Calculated properties

DFT (PBEsol) gives Sc3SeS in P2/m a volume per atom of 20 A^3/atom.
DFT (LDA) gives BiGaO₃ in Cm an electron band mass of 0.37 m_0.
DFT (PBEsol) predicts that Mg₂Zn₅S₅Te₂ in R3m (remark: doubtful: the gap is so narrow that the bands may be inverted) has an electron band mass of 0.15 m_0.
DFT (r2SCAN) gives ordered Mg₀.₂₅Zn₀.₇₅O in Cmmm (-2.4% uniaxial strain along [100]) a volume per atom of 10 A^3/atom.
AM05 gives Cs₂ZrSe₃ in Cmcm a formation enthalpy of -1.5 eV per atom.
rev-vdW-DF2 predicts that PbS₂ (lead(IV) sulfide) in P6₃mc has a volume per atom of 24 A^3/atom.
DFT (r2SCAN) predicts that CoAl in P6/mmm has a frequency of the lowest Γ-point optical mode (negative values denote imaginary frequencies) of 77.41 1/cm.
evGW0@PBEsol gives Cu₄Zn₂Si₂Se₅S₃ in P1 (+2.25% shear strain between [001] and [100]) a calculated direct band gap of 1.801 eV.
DFT (r2SCAN) gives Y₂Pd₂Ge in Immm an electron-phonon coupling strength λ of 0.600 and an electronic mean free path at T = 300 K of 3.693 nm.
GLLB-SC gives ScTlGeBr₆ in P312 a hole effective mass (harmonic mean over directions) of 2.220 m_0.
r2SCAN+D4 predicts that BaSrSe₂O₆ in R3̄ has a static dielectric constant ε0 of 10.
r2SCAN+D3(BJ)-ATM predicts that ordered AlSb₀.₂₅P₀.₇₅ in P2₁ has a volume per atom of 20 A^3/atom.
DFT (r2SCAN) gives beta-cristobalite SiO2 in I-42d (-1% uniaxial strain along [110]) a calculated direct band gap of 6.556 eV. When unstrained SiO2 (P42/mnm) is measured, the optical gap is 8.75 eV (single crystal, 290 K, optical absorption threshold).
MACE-MPA-0 (machine-learned potential) gives ζ-niobium pentoxide a formation enthalpy of -2.7 eV per atom. Measurements on Nb2O5 (high-temperature form, P2/m) find a formation enthalpy of -454 kcal/mol (298 K).
DFT (PBEsol) gives ordered Cs₀.₅Li₀.₅I in P4/nmm a bulk modulus K of 12 GPa.
TM predicts that BaLaNO in R3m has a volume per atom of 20 A^3/atom.